Calculated properties

| formula | space group | case | theory | computed E_g (direct) [eV] | expt. |
|---|---|---|---|---|---|
| InGaS2 | P-3m1 | sheet, 1 layer | HSE06@PBE | 2.957 | - |
| rhombohedral antimony triiodide | No. 148 | - | GLLB-SC | 3.205 | band gap = 2.2 eV |
| Cd2AsBr | No. 156 | (11-20)-oriented surface, d_slab = 4.4 Å | PBE+D3(BJ) | 2.398 | - |
| stishovite (silica) | - | (001)-oriented surface, d_slab = 12.1 Å | r²SCAN+rVV10 | 3.293 | bulk SiO2 (P42/mnm): optical gap = 8.75 eV (single crystal, 290 K, optical absorption threshold) |
| SnGeO4 | No. 14 | (001)-oriented surface, d_slab = 9.8 Å | HSE06@PBE | 2.315 | - |
| zincblende aluminum arsenide | - | (110)-oriented surface, d_slab = 10.1 Å | HSE06@PBE | 1.982 | bulk AlAs (F-43m): smallest direct gap = 3.02 eV (at room temperature) |
| gallium(III) selenide | - | thin film exposing the (010) face, thickness ≈ 12 Å, S substituted for the outermost Se | WC | 1.415 | - |
| orthorhombic MgSiN2 | Pna21 | (100) surface, 13.2 Å film | HSE06@PBE | 3.661 | MgSiN2 (Pna21): smallest direct gap = 6.35 eV (film, optical transmittance) |